Computed values

Formula & Space group & observed & Functional & Result \\
\hline
Rb$_2$NiCl$_6$ & No. 225 & - & PBE & cell volume per atom 28 Å^3/atom \\
BaNbS$_3$ & No. 194 & - & r²SCAN & net magnetic moment μ 0.0 Bohr magnetons per atom \\
La$_3$Au$_3$As$_4$ & No. 12 & - & PET-MAD, harmonic, on a structure that the potential relaxed and DFT didn't & lowest zone-center optical phonon frequency (MLIP, imaginary shown as negative) 32 cm-1; MLIP highest zone-center phonon frequency without the non-analytical correction 202 cm-1; lowest phonon frequency at cell-doubling wavevectors from a machine-learning potential (negative if imaginary) 15 cm-1; imaginary soft-mode frequency from an ML potential (most negative value, 0 if none) 0 cm-1; phonon ω$_{max}$ (MLIP) 214 cm-1; mean phonon frequency ⟨ω⟩ (MLIP) 107 cm-1 \\
Cs$_3$TlF$_6$ & No. 14 & Cs3TlF6 (I4/mmm): volume = 22.22 Å³/atom (diffraction) & r²SCAN & cell volume per atom 24 Å^3/atom \\
Ce$_3$Pt$_2$Sn$_3$ & No. 63 & - & the Hubbard-I limit (on PBEsol, with multiplets scaled to measurement) & Hubbard-I f-ion valence 3; energy cost of promoting an electron from the occupied bands into the f states within Hubbard-I 3.7 eV \\
RbMnF$_4$ & No. 2 & - & r²SCAN+U+rVV10 & calculated bandgap 2.5 eV \\
LiMg$_2$PCl$_2$ & No. 164 & - & r²SCAN+rVV10 & theoretical density 2.02 g/cm3; E$_{coh}$ per atom 3.47 eV per atom \\
Sm(OH)F$_2$·H$_2$O & No. 38 & - & vdW-DF-cx & theoretical density 4.67 g/cm3 \\
Pb$_3$PO$_2$F$_7$ & No. 6 & - & r²SCAN+rVV10 & net magnetic moment μ 0.0 Bohr magnetons per atom \\
V$_2$FeB$_7$ & No. 166 & - & r²SCAN & theoretical density 5.10 g/cm3; decomposition energy (negative if stable) 26 meV per atom; E$_{coh}$ per atom 6.23 eV per atom; Fermi-level density of states 0.28 per eV per atom \\
CrVO$_4$ (chromium(III) vanadate) & No. 9 & - & HSE06+D3 & net magnetic moment μ 0.5 Bohr magnetons per atom \\
CsLi3Zn2Se4 & P-3m1 & - & HSE06 & calculated minimum direct energy gap 2.20 eV \\